Simulation summary

According to DFT (r2SCAN), LaNi3Pd2 [P6/mmm] has a color coordinate L* of 81, a CIELAB a* (+ red, − green) of 1, a color parameter b* of 2 and a C* of 2. At the DFT (r2SCAN) level, Mn6C2N [P-31m] shows a bare intraband plasma frequency ħω_p of 3.22 eV, a minimum Drude plasma frequency over polarization directions of 3.16 eV, a lowest volume plasmon energy Ep of 12.97 eV, a solar-weighted absorptance of an optically thick sample of 46 %, a visible light transmittance of a 10 nm film of 24 % and a spectral width of the hyperbolic regime of 0.00 eV. At the DFT (r2SCAN) level, K3BiTa2O9 (potassium bismuth tantalum oxide) [No. 164] shows an energy spacing of the two uppermost valence bands of 0.00 eV. According to DFT (r2SCAN), intermetallic Co7Pt [No. 225] has a magnetization of 1.74 T and a spin polarization of the density of states at the Fermi level of -68 %. At the hybrid DFT (HSE06) level, Na3TmBr6 (sodium thulium bromide) [No. 5] (remark: 4f levels left out) shows a theoretical band gap of 5.82 eV. At the DFT (r2SCAN) level, Ni4Sb3As [No. 187] shows a product of resistivity and electron mean free path along the least favourable axis of 15.4 ×10⁻¹⁶ Ω m². At the hybrid DFT (HSE06) level, K2CeCu2S4 (potassium cerium copper sulfide) [No. 12] shows a theoretical band gap of 1.30 eV. According to DFT (r2SCAN), intermetallic Y3AgGa2 [No. 164] has a reflectance at 450 nm of 55 %, a reflectance at 550 nm of 53 %, a reflectance at 633 nm of 54 % and a reflectance at 650 nm of 54 %. At the DFT (r2SCAN) level, intermetallic ScCoPtIn [No. 216] shows a size of the spin moment per cobalt atom with spin-orbit interaction included of 1.67 Bohr magnetons. According to r2SCAN+rVV10, SrLaAsSe [No. 160] has a mh* (ab plane) of 0.82 m_0 and a hole effective mass along the c axis of 0.95 m_0. At the r2SCAN+rVV10 level, LiAg2IrF8 (lithium silver iridium fluoride) [No. 10] shows a Li–F nearest-neighbor distance of 1.80 Å, an Ir–F nearest-neighbor distance of 1.92 Å and an Ag–F nearest-neighbor distance of 2.20 Å. According to r2SCAN+rVV10, Ag3SeAt [No. 4] has an atomic volume of 25.1 Å³ per atom. At the hybrid DFT (HSE06) level, AsP [C2/m] shows a theoretical band gap of 0.26 eV. When P0.5As0.5 (alloy, Cmce) is measured, the band gap is 0.26 eV (absorption edge from polarised infrared reflection). At the DFT (r2SCAN) level, Cr4Fe5 [I4/mmm] shows a d ln M/d ln V of 1.20 and a bulk modulus (K) of 206 GPa. According to DFT (r2SCAN), NiIrGa [C2/m] has an average QTAIM atomic volume of Ni of 10.7 Å3, an average QTAIM atomic volume of Ir of 17.6 Å3 and an average QTAIM atomic volume of Ga of 10.4 Å3. According to DFT (r2SCAN), Ca10V3O12(PO4)3F2 [No. 174] has a V 3d orbital occupancy per atom of 3.0, an occupied V 3d band centre relative to the VBM of -2.99 eV, a P 3p orbital occupancy per atom of 1.0, an occupied P 3p band centre relative to the VBM of -4.53 eV, an O 2p orbital occupancy per atom of 5.1 and an occupied O 2p band centre relative to the VBM of -1.99 eV.